cubic TiHfPbEuO6 in F-43m, #216 by GGA-PBE => net moment 0.70 μB per atom
ordered Ge0.5Sn0.5Se2, freestanding sheet by HSE (remark: doubtful: the step to a band edge, which was taken from another method's bands, may not hold here) => ionization potential 6.19 eV
TaSe2 (tantalum(IV) selenide), freestanding sheet, uniaxial ΔL/L0 = +1% along the in-plane direction orthogonal to a shortest lattice vector by GGA-PBEsol => mean distance to the nearest neighbour 2.587 Å, height between the outermost atoms 3.332 Å, shortest distance from Se to its first shell of neighbours 2.587 Å, longest distance from Se to its first shell of neighbours 2.596 Å, transverse strain in the plane -0.349 %
rhombohedral Al2ScLuO6 in R3, #146 by GGA-PBEsol (remark: doubtful) => mean electron mass 3.81 electron masses
Tl2PdCl4 in P4/mmm by GGA-PBE (remark: without LO-TO splitting) => top optical phonon 307 cm⁻¹ [expt.: highest zone-centre phonon = 325.5 cm⁻¹ (powder, far-infrared absorption)]
tetragonal Pb4Pt in P4/nbm, #125, ε_biax = -2.25% in the (100) plane, all other strains zero by GGA-PBE => theoretical band gap 0.00 eV [expt.: unstrained Pb4Pt (P4/nbm): band gap = 0 eV (a metal, no gap)]
tetragonal Rh2LaAs2 in P4/nmm, #129, (001)-plane biaxial strain: -1.5% by GGA-PBE => volume 18.7 Å³ per atom
trigonal ordered Ga0.25Al0.75P0.5As0.5 in P3m1, #156 by GGA-PBEsol => volume 21.6 Å³ per atom
rhombohedral NbTiC2 in R-3m, #166, [1-100]–[11-20] shear strain: +3.6% by r²SCAN => theoretical band gap 0.00 eV
cubic perovskite lead metastannate by GGA-PBE (remark: doubtful) => hole mass (harmonic mean over directions) 1.446 m_e
orthorhombic Ti2N2O in Cmc21, #36, ε_biax = -3% in the (100) plane, all other strains zero by PBE0 => theoretical smallest direct gap 4.197 eV
Pb2HfSnO6 in P4/mmm by GGA-PBEsol => energy of formation -1.99 eV per atom